Simulation summary

At the PET-OMat-S (machine-learned potential) level, half-Heusler NbIrGe shows a volume of 18.3 Å³ per atom. In the lab, NbIrGe (Pnma) shows a volume of 15.52 Å³/atom (diffraction).